LDA run on alpha-quartz silicon dioxide, (0001)-plane biaxial strain: -1% (remark: doubtful) finished: directionally averaged hole effective mass (harmonic mean) = 3.422 m_e
PBEsol run on RuLaSi (P63/mmc, #194) finished: atomic volume = 21 Å³/atom [lab value: RuLaSi (P4/nmm): volume 20.92 Å³/atom (diffraction)]